{"compound": "ordered PbGe0.75Sn0.25", "space_group": "No. 156", "method": "r²SCAN", "remark": "without LO-TO splitting", "highest zone-center phonon frequency [cm⁻¹]": 206}
{"compound": "TiVN", "space_group": "No. 129", "method": "r²SCAN", "formation energy [eV per atom]": -1.36}
{"compound": "LiPbNO", "space_group": "R3m", "method": "PBEsol", "remark": "doubtful: two programs disagree under PBEsol", "lattice thermal conductivity along the c axis at 300 K [W/(m K)]": 5.609}
{"compound": "MgCu2GeTeSe3", "space_group": "No. 8", "method": "r²SCAN", "volume [Å³ per atom]": 24.0}
{"compound": "ordered Pt2Ge0.5Si0.5", "space_group": "No. 123", "method": "PBEsol", "lowest optical phonon at the zone centre (negative if imaginary) [cm⁻¹]": 76.17}
{"compound": "MnC2N2SeS", "space_group": "No. 8", "method": "r2SCAN+rVV10", "remark": "not the ground state; doubtful", "hole mass (harmonic mean over directions) [m_e]": 3.373}
{"compound": "Ti2N2O", "space_group": "No. 139", "method": "PBEsol", "remark": "doubtful", "static dielectric constant": 33.2}
{"compound": "PtNi2Al3", "space_group": "P4/mmm", "method": "r2SCAN+rVV10", "volume [Å³ per atom]": 12.6}
{"compound": "TiAg", "space_group": "No. 164", "system": "(2,2) superlattice", "method": "r²SCAN", "volume [Å³ per atom]": 17.3, "observed": "TiAg (P4/mmm): volume 17.17 Å³/atom (diffraction)"}
{"compound": "TaTi2Ru", "space_group": "No. 123", "method": "PBEsol", "elastic Debye temperature [K]": 377.1}
{"compound": "InGa2Si", "space_group": "Pmmm", "system": "on the lattice of InGa2Al", "method": "TM", "remark": "doubtful: the k-mesh, or the interpolation on it, may be too coarse", "density of states within about 0.2 eV of the Fermi level [states/eV per atom]": 0.444, "mean Fermi velocity [10⁵ m/s]": 9.770}
{"compound": "Ga3N2As", "space_group": "No. 156", "system": "(10-10) plane strained biaxially by +2%", "method": "r²SCAN", "lattice constant c [Å]": 17.50, "density [g/cm³]": 5.740, "mean distance to the nearest neighbour [Å]": 2.063, "shortest distance from As to its first shell of neighbours [Å]": 2.315, "longest distance from As to its first shell of neighbours [Å]": 2.531, "strain normal to the (10-10) plane [%]": -1.370}